First-principles data

PBEsol predicts that the point defect Nb_Ir (site 1 of 2) in TaIr in Pmma, orthorhombic (1-in-12 replacement) has a density of states within about 0.4 eV of the Fermi level of 0.781 states/eV per atom.

r2SCAN+D3(BJ) gives the point defect As_Se (site 3 of 3) in TaW3S5Se3 in P1, triclinic (1-in-6 replacement) a density of states within about 0.4 eV of the Fermi level of 0.374 states/eV per atom.

PBEsol gives a neutral Ga-on-Pt antisite in Zr4PtGa3 in Pmm2 (32-atom cell, from the pure elements) a formation energy of 0.7 eV.

r2SCAN+rVV10 gives the neutral point defect Pb_i in CaPb4S5 in I4/m, tetragonal (supercell size: 30 atoms, reference: pure elements) a formation energy of 3.2 eV.

optB88-vdW gives a (100) film of SrInAlTe4 (about 12 Å thick (on the ordered crystal's own axes), with S for the outermost Te) an ionization potential of 5.7 eV.

LDA gives OsSi in Pm-3m, cubic a density of states within about 0.4 eV of the Fermi level of 0.163 states/eV per atom.

r2SCAN predicts that the neutral point defect V_Fe (site 2 of 2) in Fe3Co5 in R-3m, rhombohedral (32-atom supercell) has a density of states within about 0.4 eV of the Fermi level of 0.577 states/eV per atom, a spin polarisation near the Fermi level of -52.15 %, a net spin moment of the cell of 69.13 μB and a largest spin moment on one atom of 3.076 μB.

MGGAC predicts that ZrNi3Si2 in P6/mmm, hexagonal has a density of states within about 0.4 eV of the Fermi level of 0.466 states/eV per atom, a spin polarisation near the Fermi level of -5.69 % and a largest spin moment on one atom of 0.399 μB.

r2SCAN gives the neutral point defect V_Br in Tl6SBr4 in P4/mnc, tetragonal (44-atom supercell) a theoretical widest gap near the Fermi level of 1.642 eV and a theoretical gap between filled and empty levels of 0.000 eV.

SG4 gives NiAgCu4Al2 (11-20) in R3m, rhombohedral (d_slab = 4.1 Å) (remark: doubtful: it includes the strain energy of another functional's geometry) a surface energy of 1.6 J/m².

PBEsol gives Cs2HfCl4Br2 in C2/m an elastic Debye temperature of 114.6 K.

r2SCAN gives ZrSe2 in P4/nmm a theoretical widest gap near the Fermi level of 0.630 eV and a theoretical gap between filled and empty levels of 0.630 eV. Experimentally, ZrSe2 (1T, P-3m1) has a band gap of 1.1 eV.

HSE06 gives the neutral point defect v_W (15-fold site) in V8W5 in R-3m, rhombohedral (52-atom supercell) a density of states within about 0.4 eV of the Fermi level of 0.584 states/eV per atom.

optB88-vdW predicts that RhAuCu2 in P4/mmm, tetragonal has a density of states within about 0.4 eV of the Fermi level of 0.924 states/eV per atom.

r2SCAN predicts that Ta3Nb3W2C4 in P3m1, trigonal has a lattice constant a of 3.106 Å and a lattice constant c of 19.47 Å.

PBEsol+D3 predicts that a 2D sheet of ε-InSe in P-6m2, hexagonal (2 monolayers) has a theoretical band gap of 1.0 eV. Experimentally, InSe (P-6m2) has an optical gap of 2.84 eV (film, 1 layer, 300 K, photoluminescence).

HSE06 predicts that the neutral point defect C_i in CaCO3 in P-1, triclinic (30-atom supercell) has a theoretical widest gap near the Fermi level of 3.559 eV and a theoretical gap between filled and empty levels of 3.559 eV.

r2SCAN gives Cs2TiClBr5 in I4mm, tetragonal (remark: doubtful) a hole mass (harmonic mean over directions) of 1.333 m_e.

r2SCAN predicts that the point defect Cr_Fe (site 1 of 3) in Fe6Pt3PdNi2 in P4/mmm, tetragonal (x_Cr = 8.33%) has a density of states within about 0.4 eV of the Fermi level of 0.709 states/eV per atom, a spin polarisation near the Fermi level of -43.25 %, a net spin moment of the cell of 42.97 μB and a largest spin moment on one atom of 3.282 μB.

r2SCAN predicts that MnSe2O5 (001) in C2/c, monoclinic (d_slab = 5.1 Å) has a largest spin moment on one atom of 4.331 μB.

PET-OMat-S (machine-learned potential) predicts that the point defect Pb_Al (next to 9 Al and 3 Cr) in CrAl5 in C2/c, monoclinic (1-in-30 replacement) has a substitution energy of 2.2 eV.

HSE06 predicts that YIr4Ga6 (001) in I-42m, tetragonal (d_slab = 13.8 Å) has a work function of 4.4 eV.

LDA predicts that a 2D sheet of CdI2-type SiS2 (3 monolayers) has an electron affinity of 5.3 eV.

r2SCAN+rVV10 gives Y5AsSb4 in I4/mmm, tetragonal a volume of 29 Å³ per atom.

HISS gives a thin film exposing the (110) face of SrTiF6 (film thickness ~9 Å, plane indexed on the ordered lattice) a theoretical smallest direct gap of 6.259 eV.

r2SCAN+D3(BJ)-ATM predicts that BeZn3S2Se2 (11-20) in R3m, rhombohedral (d_slab = 3.8 Å) has a theoretical band gap of 3.5 eV.

HSE06 predicts that the neutral point defect Au_Sn in Au3In4Sn2 in P-3m1, trigonal (supercell size: 36 atoms, reference: pure elements) (remark: doubtful: it includes the strain energy of another functional's geometry) has a formation energy of 0.0 eV.

PBEsol+DMFT gives hcp Ni (10-11) (d_slab = 3.7 Å) a largest lasting moment of a d shell in the paramagnet of 0.539 μB, a largest instantaneous moment of a d shell of 1.037 μB and a mass enhancement of the quasiparticles of 3.600.

r2SCAN+D3(BJ)-ATM+SOC predicts that the (10-10) surface of BaIrGa2 in P63/mmc (11.1 Å film) has a work function of 3.1 eV.

r2SCAN predicts that Zn substituting for Ga (7-fold site) in Ca3Ni3Ga8 in P-1 (1 in 16) has a density of states within about 0.4 eV of the Fermi level of 0.335 states/eV per atom.

r2SCAN gives the point defect Ni_Pt in PdPtSn in P-62m, hexagonal (1-in-9 replacement) a density of states within about 0.4 eV of the Fermi level of 0.280 states/eV per atom.

r2SCAN predicts that NiB2VO6 in R-3, rhombohedral (remark: not the ground state; doubtful: the run may have ended in a false, metastable or unconverged electronic or spin state) has a density of states within about 0.4 eV of the Fermi level of 0.269 states/eV per atom and a spin polarisation near the Fermi level of 99.99 %.